S1 Se1 Zn2 [P-4m2], superlattice with a 4 + 4 repeat by r²SCAN+D3(BJ) -> calculated band gap 2.2 eV
Ra2Be4AsP3 [Amm2] by DFT (PBEsol) -> calculated band gap 0.2 eV
Be2CdZn3Te6 [P3m1], +3% shear strain between [1-100] and [11-20] by hybrid DFT (HSE06) -> calculated band gap 2.1 eV
Cr1 Ti2 [Cmcm], biaxially strained by -1.5% in the (001) plane, cell otherwise fixed by DFT (PBEsol) -> calculated band gap 0.0 eV
Mg2 Se4 Te1 Zn3 [R3m] by M06-SX -> calculated band gap 1.7 eV
Cu2Sb-type MnAlGe, at 10 GPa by DFT-LDA -> calculated band gap 0.0 eV; vs observed: MnAlGe (P4/nmm) at ambient pressure: band gap = 0 eV (metallic, no gap)
Al1 Ga2 N3 [P3m1], at 5 GPa by MS-PBEl -> calculated band gap 2.6 eV; vs observed: Al1 Ga2 N3 (alloy, P63mc): band gap = 4.09 eV (film, photoluminescence peak)
chalcopyrite ZnSnSb2, (001) biaxial strain, ε = +1.2% by Hartree-Fock (remark: doubtful) -> calculated band gap 5.4 eV; vs observed: unstrained ZnSnSb2 (chalcopyrite, I-42d): band gap = 0.4 eV (298 K)
NbTi5C6 [P-3m1], +1.5% uniaxial strain along [0001] by HISS -> calculated band gap 0.0 eV
SrP [C2/m] by AM05 -> calculated band gap 0.0 eV
Al3 In1 N4 [P3m1], +3% strain along the [0001] axis, no transverse cell relaxation by PBEsol+D3(BJ) -> calculated band gap 1.1 eV
Ag1 Cd2 In1 S4 [I-42m], at 1.5 GPa by r²SCAN+rVV10 -> calculated band gap 1.1 eV
Ba3 Lu2 O7 [I4/mmm], at 12 GPa by SG4 -> calculated band gap 0.0 eV
half-Heusler ScAuSn [F-43m], -3% [001] uniaxial strain by HSEsol (remark: doubtful: the gap is so narrow that the bands may be crossed or inverted) -> calculated band gap 0.1 eV
Al1 Cd2 Li1 Se4 [I-4], at 2 GPa by hybrid DFT (HSE06) -> calculated band gap 2.8 eV
Br3 Cs1 Li2 [P-4m2] by hybrid DFT (HSE06) -> calculated band gap 5.8 eV
Nb1 Ta2 W3 [P4/mmm] by hybrid DFT (HSE06) -> calculated band gap 0.0 eV
C2 Ga1 In1 Ta4 [P-6m2], in the Ta4GaAlC2 lattice by r²SCAN+D3(BJ)-ATM+SOC -> calculated band gap 0.0 eV
Ti1 V1 [Pm-3m] by DFT (r2SCAN) (remark: not the ground state; doubtful) -> calculated band gap 0.0 eV
Ag2 F1 H2 Rb1 [I4/mmm], in the RbK2H2F lattice by hybrid DFT (HSE06) -> calculated band gap 2.7 eV
Cd1 F6 Pb1 [R-3] by r²SCAN+D3(BJ) -> calculated band gap 3.0 eV
Al1 Co3 Hf2 [Cmmm] by PBEsol+DMFT -> calculated band gap 0.0 eV
Sn2 Ti1 [I4/mmm] by PBEsol+DMFT -> calculated band gap 0.0 eV
Co1 Nb2 [I4/mcm] by vdW-DF3-opt2 -> calculated band gap 0.0 eV
Mg1 Se2 Te3 Zn4 [R3m] by hybrid DFT (HSE06) -> calculated band gap 1.6 eV
orthorhombic Sb2Se3 [Pnma], (010) biaxial strain, ε = -1% by optB88-vdW -> calculated band gap 0.9 eV; vs observed: unstrained Sb2Se3 (orthorhombic, Pnma): band gap = 1.2 eV (0 K, approximate)
Ag2 F5 Sc1 [Immm] by CAM-B3LYP -> calculated band gap 6.7 eV
LaSbO3 [R3m] by r²SCANh -> calculated band gap 4.6 eV
Al3 Pt1 Sn2 Y3 [P-62m], in the Y3CoAl3Sn2 lattice by HSE12s -> calculated band gap 0.0 eV
CaAg2SiSe4 [I222] by hybrid DFT (HSE06) -> calculated band gap 1.0 eV
rhombohedral Bi2Te3, +1.5% [11-20] uniaxial strain by rVV10 -> calculated band gap 0.2 eV; vs observed: unstrained Bi2Te3 (tellurobismuthite, R-3m): band gap = 0.15 eV
As2 In4 P1 Sb1 [P-4m2] by MS-B86bl -> calculated band gap 0.0 eV